First-principles data

| Compound | Space group | Case | Method | Remark | Result | measured |
|---|---|---|---|---|---|---|
| MoO₃-II | - | - | HSE06 | - | calculated direct band gap 4.23 eV | MoO3 (orthorhombic alpha-MoO3, Pnma): smallest direct gap = 3.2 eV (nanostructure, diffuse reflectance spectroscopy) |
| LiAgAl₂S₄ | Pc | - | HSE06 | - | calculated direct band gap 4.24 eV | - |
| Zn₂Hf₃Ta₂O₁₃ | P1 | NSP calculation | HSE06 | - | calculated direct band gap 5.16 eV; density ρ 9.28 g/cm3 | - |
| CdI2-type SiS₂ | P3̄m1 | - | HSE06 | - | calculated direct band gap 2.82 eV | - |
| wurtz-stannite AgCd₂GaS₄ | - | - | HSEsol | - | calculated direct band gap 2.16 eV; density ρ 4.83 g/cm3; decomposition energy ΔEd (compound minus competing phases) -1 meV/atom | optical gap = 2.15 eV (orthorhombic, 300 K), density = 4.726 g/cm³ (orthorhombic, X-ray density) |
| SrMgBiF | P4/nmm | - | HSE06 | - | calculated direct band gap 1.40 eV; density ρ 5.76 g/cm3; decomposition energy ΔEd (compound minus competing phases) 31 meV/atom | - |
| RbSb | P2₁/c | - | HSE06 | - | calculated direct band gap 1.23 eV | RbSb (P212121): band gap = 0.88 eV |
| NaSi2BO6 | C2 | - | HSE06 | - | calculated direct band gap 7.57 eV | - |
| NaY(CO₃)₂ | I222 | - | r2SCAN | - | calculated direct band gap 5.99 eV | - |
| Cu₂GaAlS₄ | I4̄ | - | HSE06 | - | calculated direct band gap 2.61 eV; density ρ 3.89 g/cm3; decomposition energy ΔEd (compound minus competing phases) 1 meV/atom | - |
| BiB2O3F3 | P1 | - | HSE06 | - | calculated direct band gap 6.89 eV; density ρ 5.30 g/cm3; decomposition energy ΔEd (compound minus competing phases) 40 meV/atom | - |
| Rb₂PdBr₄ | P4/mmm | - | HSE06 | - | calculated direct band gap 2.67 eV | - |
| TlP₆Cl | Pc | - | r2SCAN+rVV10 | - | calculated direct band gap 0.91 eV | - |
| Ac2CuNiO5 | Cmmm | - | r2SCAN | - | calculated direct band gap 0.48 eV | - |
| SrSnS₃ | Pnma | - | HSE06 | - | calculated direct band gap 1.89 eV | - |
| A-Nd₂O₃ | - | NSP calculation | PBE | 4f levels left out | calculated direct band gap 4.20 eV | Nd2O3 (C-form, Ia-3): optical gap = 4.0 eV (film, 298 K, UV absorption edge) |
| CsAlF₄ | I4₁/amd | - | HSE06 | - | calculated direct band gap 9.02 eV; density ρ 2.78 g/cm3; decomposition energy ΔEd (compound minus competing phases) 41 meV/atom | - |
| LaNI | C2/m | - | r2SCAN+rVV10 | - | calculated direct band gap 0.96 eV | - |
| K3HS | P21/m | - | r2SCAN+rVV10 | - | calculated direct band gap 2.53 eV | - |
| Zn₂TaN₃ | Cmc2₁ | - | HSE06 | - | calculated direct band gap 3.57 eV | - |
| Na₆Ge₂O₇ | C2/c | - | HSE06 | - | calculated direct band gap 4.66 eV | - |
| RbAgCdTe₂ | I4̄m2 | - | HSE06 | - | calculated direct band gap 1.73 eV | - |
| PdGa₂Br₈ | C2/m | - | r2SCAN+rVV10 | - | calculated direct band gap 1.67 eV | - |
| BaSrTi₂O₆ | R3m | - | HSE06 | - | calculated direct band gap 3.72 eV | BaSrTi2O6 (alloy, Pm-3m): smallest direct gap = 3.96 eV (film, optical transmittance) |